DFT results

1. CaNiPdGeSi (P4/nmm, #129), superlattice with 1/1 periodicity: PBEsol mean atomic volume 16.3 Å³ per atom
2. KAgBr₂ (P4/mmm, #123), superlattice with 1/1 periodicity: LDA mean atomic volume 26.6 Å³ per atom
3. LaGaTe₂ (Pmn2₁, #31): MACE-MPA-0 (machine-learned potential) mean atomic volume 30.0 Å³ per atom
4. Sc₆AsPS₄ (Pmmm, #47), superlattice with 1/1 periodicity: PBEsol mean atomic volume 17.8 Å³ per atom
5. VWB₄ (Pmmm, #47), superlattice with 1/1 periodicity: PBEsol mean atomic volume 8.2 Å³ per atom
6. V₂MnAl (P4₂/mmc, #131): r2SCAN mean atomic volume 12.6 Å³ per atom
7. Sc₃BiSbTe (P2/c, #13), superlattice with 2/2 periodicity: HSE06 mean atomic volume 25.8 Å³ per atom
8. MgGeSbAs (I212121), 1 + 1 superlattice: r2SCAN mean atomic volume 27.9 Å³ per atom
9. Ta5V5Ru2 (Pmma), 2 + 2 superlattice: r2SCAN mean atomic volume 15.2 Å³ per atom
10. CdTeSe₂ (C2/m, #12): LDA mean atomic volume 24.7 Å³ per atom
11. In3Ga3As2Sb4 (C222), 1 + 1 superlattice: r2SCAN mean atomic volume 23.9 Å³ per atom
12. LaAgIn3 (I4mm): HSE06 mean atomic volume 25.7 Å³ per atom
13. Sc₂Os₃Co (R-3m, #166): HSE06 mean atomic volume 15.9 Å³ per atom
14. Hf₃Zr₃PtPd (R-3, #148), superlattice with 2/2 periodicity: HSE12s mean atomic volume 20.1 Å³ per atom
15. Hf3Zr3Ge2N (P-31m), 2 + 2 superlattice: r2SCAN mean atomic volume 20.1 Å³ per atom
16. RuNi (P4/nmm): r2SCAN mean atomic volume 12.1 Å³ per atom
17. CsRbCd₂SbBi (Pmm2, #25), superlattice with 1/1 periodicity: PET-OMat-S (machine-learned potential) mean atomic volume 38.2 Å³ per atom
18. CrFeNi₈ (P4/m, #83), superlattice with 1/1 periodicity: PBEsol (remark: doubtful) mean atomic volume 10.5 Å³ per atom
19. MoSi2-type Ti2Zn (I4/mmm): PBEsol mean atomic volume 15.7 Å³ per atom
20. MgPb₂SnSe₂S₂ (Cm, #8), superlattice with 1/1 periodicity: r2SCAN mean atomic volume 25.3 Å³ per atom
21. Al₂Si₂SbP (Pm, #6), superlattice with 1/1 periodicity: r2SCAN mean atomic volume 23.2 Å³ per atom
22. ScAlTe₂ (P-6m2, #187), superlattice with 2/2 periodicity: PET-OMat-S (machine-learned potential) mean atomic volume 26.3 Å³ per atom
23. Ta₃Nb₃Zn₂ (R-3, #148), superlattice with 2/2 periodicity: PBEsol mean atomic volume 16.7 Å³ per atom
24. rocksaline MgMoN₂: PET-OMat-S (machine-learned potential) mean atomic volume 9.8 Å³ per atom [lab value: volume 9.68 Å³/atom (298 K, diffraction)]